Formula & Space group & System & Theory & Volume per atom [Å³/atom] & measured \\
\hline
TaNbTe$_8$ & P422, no. 89 & - & GGA-PBEsol & 29.9 & - \\
Ga$_4$P$_2$AsSb & Amm2, no. 38 & - & SevenNet-0 (machine-learned potential) & 23.3 & - \\
SnO2 & I4/mmm & - & PET-OMat-S (machine-learned potential) & 30.0 & SnO2 (P42/mnm): volume 11.97 Å³/atom (diffraction) \\
WMoIrPt & Pmm2, no. 25 & uniaxial strain ∥ [001]: +2% & r²SCAN & 15.2 & - \\
CsCu$_2$Br$_3$ & Cmcm, no. 63 & - & r²SCAN & 29.4 & volume 29.52 Å³/atom (diffraction) \\
YSc$_2$N$_3$ & P$\bar{3}$m1, no. 164 & - & WC & 12.2 & - \\
Ba$_2$SnTiO$_6$ & Amm2, no. 38 & uniaxial strain ∥ [010]: +1.5% & GGA-PBEsol & 13.7 & - \\
NaLiTe2 & P63/mmc & +1.5% biaxial strain in the (0001) plane & GGA-PBE & 29.6 & - \\
anatase (TiO$_2$) & - & under biaxial strain of -3% in the (001) plane & GGA-PBEsol & 11.2 & unstrained TiO2 (I41/amd): volume 11.17 Å³/atom (diffraction) \\
Co3PtPdNi & Pmm2 & - & EAM (force field) & 12.3 & - \\
Zr4Pb4C5Ge3 & P3m1 & - & rev-vdW-DF2 & 21.2 & - \\
GeSi5 & P3m1 & -1% uniaxial strain along [0001] & PET-OMAD-S (machine-learned potential) & 20.3 & - \\
CaNaO$_2$ & P4/mmm, no. 123 & - & GGA-PBE & 14.1 & - \\
PdSe & P6$_3$/mmc, no. 194 & - & GGA-PBEsol & 17.9 & PdSe (P42/mbc): volume 19.50 Å³/atom (153 K, diffraction) \\
Ta$_2$Nb$_2$CN$_3$ & Cm, no. 8 & uniaxial strain ∥ [100]: +3% & r²SCAN & 11.0 & - \\
BaGdCuSe$_3$ & Cmcm, no. 63 & - & PBE+U & 26.7 & volume 25.84 Å³/atom (153 K, diffraction) \\
Mo$_2$Fe & Fmmm, no. 69 & uniaxial strain ∥ [001]: +2% & PET-OMat-S (machine-learned potential) & 14.5 & - \\
IrRhPt6 & P-6m2 & -2.4% biaxial strain in the (0001) plane & GGA-PBEsol & 14.4 & - \\
Mg$_2$Zn$_3$O$_5$ & R3m, no. 160 & - & GGA-PBEsol & 11.9 & - \\
SiC & P3m1, no. 156 & under biaxial strain of -2.4% in the (10$\bar{1}$0) plane & PET-MAD-S 1.6 (machine-learned potential) & 9.9 & unstrained SiC (R3m): volume 10.35 Å³/atom (diffraction) \\
Ge$_2$SbAsTe$_5$ & P3m1, no. 156 & uniaxial strain ∥ [1$\bar{1}$00]: -1.6% & rev-vdW-DF2 & 28.6 & - \\
MgZn$_2$S$_3$ & Cm, no. 8 & chemically ordered, Cm & r²SCAN & 20.5 & - \\
In2Ga3P4As & Imm2 & - & GFN1-xTB (tight binding) & 23.8 & - \\
CuPt-ordered InGaSb$_2$ & - & under 1 GPa pressure & LDA & 30.5 & - \\
cubic MoC & Fm$\bar{3}$m, no. 225 & under 10 GPa pressure & GGA-PBEsol & 9.9 & - \\
InBNSb & P3m1, no. 156 & under biaxial strain of -0.75% in the (11$\bar{2}$0) plane & GGA-PBEsol & 17.0 & - \\
WCl$_6$ & Im$\bar{3}$m, no. 229 & under biaxial strain of +1% in the (001) plane & LDA & 31.8 & unstrained WCl6 (R-3): volume 25.50 Å³/atom (diffraction) \\
TiC & P$\bar{6}$m2, no. 187 & - & GGA-PBE & 10.8 & TiC (Fm-3m): volume 10.13 Å³/atom (diffraction) \\
Ba$_2$ScNbO$_6$ & P4/mmm, no. 123 & - & rSCAN & 14.2 & - \\
Ga$_2$BP$_3$ & P3m1, no. 156 & - & GGA-PBEsol & 17.2 & - \\
V$_3$ZnO$_6$ & Cmmm, no. 65 & - & PBE+U & 11.2 & - \\
Al$_4$Sb$_3$As & Amm2, no. 38 & under biaxial strain of +1.6% in the (001) plane & GGA-PBE & 29.0 & - \\